formula & symmetry & system & measured & functional & remark & result \\
\hline
Ba₂Pt₆GeAs & R3̄m, No. 166 & - & - & PET-MAD-S 1.6 (machine-learned potential) & - & bulk modulus B 120 GPa \\
Heusler FeCo2Ge & Fm-3m & - & a = 5.743 Å & DFT (PBEsol) & - & a 5.650 Å \\
Ta₅Mo₂ & - & slab cut parallel to the (001) plane, about 14 Å thick ({310} on the underlying cubic axes), with V for the outermost Ta & - & HSE06 hybrid DFT & - & density of states within about 0.2 eV of the Fermi energy 0.668 states/eV per atom \\
V₂O₃F₃ & P1, No. 1 & substitutional Mo impurity at the vanadium site (site 1 of 4), 1 in 12 & - & HSE03 & - & calculated gap between the highest occupied and lowest unoccupied levels 2.506 eV; net spin magnetic moment per cell 7 Bohr magnetons; max. atomic spin moment ms 0.807 Bohr magnetons \\
Sn₄Si₉C & Cm, No. 8 & - & - & DFT (PBEsol) & - & V/N 21.4 Å³ per atom \\
MgHfRhGa & F4̄3m, No. 216 & substitutional Zn impurity at the Ga site, 1 in 8 & - & HSE06 hybrid DFT & - & density of states within about 0.4 eV of the Fermi energy 0.392 states/eV per atom \\
YNi₄Ga₂Al & R3̄m, No. 166 & - & - & DFT (PBEsol) & - & calculated energy gap 0.00 eV \\
La2SbO2 & I4/mmm & (101) surface, 3.8 Å film & La2SbO2 (anti-ThCr2Si2 type tetragonal, I4/mmm): band gap = 0.17 eV (film, optical absorption) & r2SCAN meta-GGA & - & calculated energy gap 0.00 eV \\
Ca₄MgAg & P4/mmm, No. 123 & - & - & HSE06 hybrid DFT & - & second-order elastic constant C33 30.59 GPa; second-order elastic constant C44 16.29 GPa; νH 0.285 \\
Pb₃SnSSe₃ & Cm, No. 8 & (010) face, 4.2 Å film & - & DFT (PBEsol) & - & electron affinity (EA) 3.31 eV \\
Ag₂GeTe₃ & Cm, No. 8 & neutral Ag antisite on the Ge site, 30-atom cell, from the pure elements & - & DFT-LDA & doubtful: it includes the strain energy of another functional's geometry & energy of formation 0.57 eV \\
BaIrNiCu & R3m, No. 160 & (112̄0) face, 6.3 Å film & - & HISS & - & density of states within about 0.2 eV of the Fermi energy 0.388 states/eV per atom \\
HfTi₄NbN₆ & P4/mmm, No. 123 & - & - & DFT (PBEsol) & - & a 3.044 Å; length of lattice vector c 12.86 Å \\
cadmium monosulfide & Cm, No. 8 & substitutional P impurity at the S site (site 4 of 6), 1 in 24 & - & r2SCAN meta-GGA & - & energy of substitution 2.59 eV \\
Co₃Si & P6₃/mmc, No. 194 & substitutional vanadium impurity at the Si site, 1 in 6 & - & HSE06 hybrid DFT & - & energy of substitution 1.04 eV \\
YSc₂Pd₄In & R3̄m, No. 166 & neutral Sc antisite on the Y site, 32-atom cell, from the pure elements & - & r2SCAN+rVV10 & doubtful: it includes the strain energy of another functional's geometry & energy of formation -0.21 eV \\
Rh5NiIn6 & P2/m & (001) surface, 13.7 Å film & - & r2SCAN meta-GGA & - & density of states within about 0.2 eV of the Fermi energy 0.402 states/eV per atom \\
ZnN₆ & C2, No. 5 & substitutional Cl impurity at the Zn site, 12.5% Cl & - & r2SCAN meta-GGA & - & a 11.20 Å; unit cell dimension b 5.682 Å; length of lattice vector c 7.261 Å; relative change in volume per atom 3.055 % \\
Y4AlSe2 & Cmcm & - & - & DFT (PBEsol) & - & Debye temperature (elastic) 275.4 K \\
Sr₂Fe₃O₃S₂ & Pbam, No. 55 & substitutional Bi impurity at the S site, 1 in 8 & - & DFT-LDA & - & density of states within about 0.4 eV of the Fermi energy 0.641 states/eV per atom; spin polarization near the Fermi level -52.20 %; net spin magnetic moment per cell 43.59 Bohr magnetons; max. atomic spin moment ms 3.261 Bohr magnetons \\
Na4NpO5 & I4/m & Cl substituting for O (6-fold site), 1 in 20 & - & r2SCAN meta-GGA & - & net spin magnetic moment per cell 5 Bohr magnetons; max. atomic spin moment ms 1.573 Bohr magnetons \\
La₃LuO₆ & Pm, No. 6 & substitutional N impurity at the O site (site 1 of 6), 1 in 18 & - & AM05 & - & net spin magnetic moment per cell 1 Bohr magnetons; max. atomic spin moment ms 0.484 Bohr magnetons \\
Fe₂PtNi & R3̄m, No. 166 & - & - & MACE-MPA-0 (machine-learned potential) & - & bulk modulus B 192 GPa \\
Sb6S2Te7 & C2/m & - & - & r2SCAN meta-GGA & doubtful: the gap is so narrow that the bands may be inverted & electron effective mass 0.19 m_0 \\
W₂S₅O & C2/m, No. 12 & - & - & HSE06 hybrid DFT & doubtful: it relaxed to a cell whose proportions differ from the given one's by over 8% & E_mix (ref. WO₃ and WS₃, both P4/nmm) 15.38 meV/atom \\
Ta5Nb4Pd & P4/mmm & - & - & DFT (PBEsol) & - & E_form -0.06 eV/atom \\
BaIn3Bi & - & (100) film, about 7 Å thick & - & DFT (PBEsol) & - & a 4.880 Å; unit cell dimension b 13.40 Å; mean nearest-neighbour distance 3.114 Å; vertical distance between the top and bottom atoms 5.228 Å \\
Sn₅S₆ & C2/m, No. 12 & (010) face, 16.9 Å film & - & HSE06 hybrid DFT & - & ionization energy 5.21 eV \\
H₃InNF₃ & Aem2, No. 39 & - & - & r2SCAN meta-GGA & - & V/N 10.8 Å³ per atom \\
BiMnSe₃ & P2₁/m, No. 11 & (100) face, 12.0 Å film & - & r2SCAN meta-GGA & - & net magnetization 0.80 Bohr magnetons per atom \\
YLuO3 & R3c & - & - & SevenNet-0+D3(BJ) (machine-learned potential) & - & V/N 14.0 Å³ per atom \\
In₂AlSb₃ & P1, No. 1 & substitutional Si impurity at the Sb site (next to 3 Al, 1 In and 2 Sb), 1 in 18 & - & MVS & - & density of states within about 0.4 eV of the Fermi energy 0.340 states/eV per atom \\